Simulation summary

crystal & space group & functional & remark & result & observed \\
\hline
Zn5Zr & P2/m, no. 10 & hybrid DFT (HSE06) & - & DOS near E_F (about ±0.4 eV) 0.323 states/eV per atom & - \\
AlSb & P6_3/mmc, no. 194 & DFT (PBEsol) & without LO-TO splitting & ω_max(Γ) 285 cm^-1 & AlSb (F-43m): highest zone-centre phonon 319 cm⁻¹ (infrared reststrahlen reflectivity) \\